| Crystal | Symmetry | Case | Theory | Remark | Computed VBM–CBM gap [eV] | experiment |
|---|---|---|---|---|---|---|
| trigonal Cd3Hg3SSe5 | P3m1 | - | WC | - | 0.00 | - |
| Föppl-structure dilithium peroxide | - | under biaxial strain of -1.5% in the (10-10) plane | QSGW | - | 7.55 | unstrained LiO (P63/mmc): optical gap = 3.0 eV (powder, 295 K, UV/Vis diffuse reflectance) |
| orthorhombic CoIr2Ta | Amm2 | - | DFT (r2SCAN) | - | 0.00 | - |
| rhombohedral Se8Zr5 | R-3m | in the Zr5S8 lattice | DFT-PBEsol | - | 0.00 | - |
| orthorhombic Ru6Ta5W | Immm | - | WC | - | 0.00 | - |
| tetragonal Pt4Sc5Sn | P4/mmm | under uniaxial strain of +2.4% in the [100] direction | hybrid DFT (HSE06) | - | 0.00 | - |
| hexagonal CaOTeZn | P63mc | - | TM | - | 1.74 | - |
| trigonal Bi2Ge2Te5 | - | under biaxial strain of -0.8% in the (0001) plane | GW (G0W0@PBEsol) | - | 0.90 | - |
| orthorhombic Ni3Se4Tl2 | Fmmm | - | LC-ωPBE | - | 4.39 | - |
| tetragonal BrCa3Cl2Sb | P4/mmm | - | r²SCANh | - | 2.60 | - |
| Ti3Sn2N5 | C2/m | -3% biaxial strain in the (010) plane, other dimensions held | DFT (r2SCAN) | - | 0.00 | - |
| rhombohedral CNVZr | R3m | - | TPSS | - | 0.00 | - |
| rhombohedral AgBC4N3P | R3m | +2.4% uniaxial deformation along [11-20], cell otherwise fixed | r²SCAN+D3(BJ) | - | 4.09 | - |
| Zn3Hg3S4Te2 | P3m1 | - | hybrid DFT (HSE06) | - | 0.00 | - |
| cubic Br3Cd3Sb | Pm-3m | under biaxial strain of -3.6% in the (111) plane | hybrid DFT (HSE06) | - | 0.00 | - |
| monoclinic ordered CdSe0.75Te0.25 | Cm | - | HSE06@PBE | - | 1.10 | - |
| LuAgOSe | P4/nmm | - | DSH | - | 2.17 | - |
| MoNbS4 | Pmmn | - | r²SCAN+SOC | - | 0.00 | - |
| tetragonal Al2CoIr | P4/mmm | biaxially strained by +3% in the (001) plane, cell otherwise fixed | PBEsol+DMFT | - | 0.00 | - |
| hexagonal In3Pd2Y3 | P-62m | - | hybrid DFT (HSE06) | - | 0.00 | - |
| monoclinic BaIn8Rh4Ru2Sr | P2/m | - | DFT-PBEsol | - | 0.00 | - |
| LaSc3Se6 | Imm2 | - | HSEsol | - | 1.40 | - |
| Ti2SnPtS8 | P3m1 | - | GFN1-xTB (tight binding) | doubtful: it relaxed to a cell whose proportions differ from the given one's by over 8% | 0.00 | - |
| MgCdZnSe3 | Imm2 | - | M06-SX | - | 2.51 | - |